Simulation summary

Crystal & Space group & Case & Method & Result & experiment \\
\hline
BiCaAu & F$\bar{4}$3m & - & PET-MAD-S 1.6 (machine-learned potential) & mean atomic volume 27.7 A^3/atom & volume 26.80 Å³/atom (diffraction) \\
Li2CrInO4 & C2/m & - & HSE06 hybrid DFT & largest local magnetic moment (spin contribution) 2.861 μB & - \\
1T-ZrTe$_{2}$ & - & uniaxially strained by +3% along [11$\bar{2}$0], zero transverse strain & BEEF-vdW & electronic density of states near the Fermi level (within about 0.2 eV) 0.268 states/eV per atom; mean carrier speed at the Fermi energy 3.725 10⁵ m/s; ΔE vs. the undeformed cell 5.086 meV/atom; uniaxial stress σ (positive in tension) 1.759 GPa & - \\
GaPO$_{4}$ & I$\bar{4}$ & - & HSE06 hybrid DFT & calculated band gap 6.74 eV & GaPO4 (P3121): band gap 7.1 eV \\